Q: What does rVV10 give for Ge2H4O2SSe in Pc?
A: The E_form is -0.28 eV atom⁻¹.

Measurements on MoNi4 (I4/m) find a volume of 11.66 Å³/atom (diffraction).
Q: What does r²SCAN give for MoNi4 in I4/m?
A: The volume is 11.3 Å3/atom.

Task: estimate the MS-PBEl result for Ni3B2 in Immm (under uniaxial strain of -1% in the [001] direction).
Answer: density of states within about 0.2 eV of the Fermi energy 0.372 states/eV per atom

Q: What does DFT-LDA give for TaNb3C4 in P21/m (at 3 GPa)?
A: The density of states within about 0.4 eV of the Fermi energy is 0.349 states/eV per atom.

Task: estimate the GGA-PBEsol result for HfCrAl6 in P4/mmm.
Answer: lattice parameter a 3.846 Å, unit-cell parameter c 8.406 Å, density 5.240 g/cm³ and average nearest-neighbor distance ⟨dNN⟩ 2.720 Å

Task: estimate the r²SCAN result for Ba2SrWO6 in C2/m (+2.25% equibiaxial strain in (010), other strain components zero).
Answer: E(ε) − E(0) 11.66 meV atom⁻¹ and average in-plane normal stress (+ tensile, − compressive) 5.244 GPa

Q: What does r2SCAN+rVV10 give for an ultrathin sheet of VCl3 (with the lattice vectors of TiCl3)?
A: The total magnetic moment per atom is 0.50 μ_B/atom.

Task: estimate the GGA-PBEsol result for MnFeIr2Co2In2 in P-4m2.
Answer: E_form 0.03 eV atom⁻¹

Task: estimate the GGA-PBEsol result for MnCu5Sb in P4/mmm.
Answer: density 8.285 g/cm³, average nearest-neighbor distance ⟨dNN⟩ 2.549 Å, lattice parameter a 3.567 Å, unit-cell parameter c 7.791 Å and mean bond length between the Sb site and its 8 nearest neighbours 2.710 Å

Q: What does GGA-PBEsol give for CsRbPtH4 in I-4m2?
A: The volume is 21.9 Å3/atom.

Q: What does r²SCAN give for LaLi3Al2 in P6/mmm (under uniaxial strain of +1% in the [11-20] direction)?
A: The lattice parameter a is 5.419 Å, the unit-cell parameter c is 4.812 Å, the density is 2.834 g/cm³, the average nearest-neighbor distance ⟨dNN⟩ is 2.814 Å, the d_min(Al–first shell) is 2.802 Å and the largest Al–ligand distance in the first coordination shell is 3.316 Å.

Q: What does r2SCAN+SOC give for Rb2KRuF6 in Fm-3m?
A: The total magnetic moment per atom is 0.10 μ_B/atom.

Task: estimate the r2SCAN+rVV10 result for MnN2Se2 in P-3m1 (+3% biaxial strain in the (0001) plane, other dimensions held).
Answer: total magnetic moment per atom 0.60 μ_B/atom

Q: What does PET-OMAD-S (machine-learned potential) give for Cu3AgCd2Si2Se8 in C2?
A: The GH is 21.78 GPa, the Young's modulus (Voigt–Reuss–Hill average) is 58.63 GPa, the Poisson's ratio (Hill) is 0.346, the longitudinal sound speed in the polycrystalline material is 4.076 km/s, the transverse acoustic velocity vT in polycrystalline form is 1.980 km/s and the Debye temperature derived from elastic moduli is 234.2 K.

Q: What does HSE12 give for TiNiAl4 in P-1?
A: The theoretical band gap Eg is 0.00 eV.

Q: What does r2SCAN50 give for Pb6SSe4Te in P3m1?
A: The theoretical band gap Eg is 2.57 eV.

Q: What does SG4 give for Sb3Te3O in P6_3/m (remark: doubtful)?
A: The density of states within about 0.4 eV of the Fermi energy is 0.355 states/eV per atom.

Q: What does BEEF-vdW give for WCo4Al5 in P4/mmm?
A: The volume is 12.4 Å3/atom.

Task: estimate the GGA-PBEsol result for Cs2LiYI6 in Fm-3m (-1% uniaxial strain along [110]) (remark: doubtful).
Answer: directional harmonic mean hole mass ⟨1/mh*⟩⁻¹ 0.824 m0

Task: estimate the r2SCAN+D3(BJ) result for AgAuGa2O4 in C2.
Answer: theoretical lowest direct bandgap 1.605 eV

Task: estimate the GGA-PBEsol result for Cd2MgS3 in Cc.
Answer: Debye temperature derived from elastic moduli 244.7 K

Task: estimate the HSE result for KMnCl3 in Pm-3m (at p = 4 GPa) (remark: doubtful).
Answer: me* 0.82 m0

Q: What does GGA-PBEsol give for CsLaS2 in R-3m?
A: The volume is 31.5 Å3/atom.

Task: estimate the GGA-PBEsol result for V2Ru in P-3m1.
Answer: E_form -0.23 eV atom⁻¹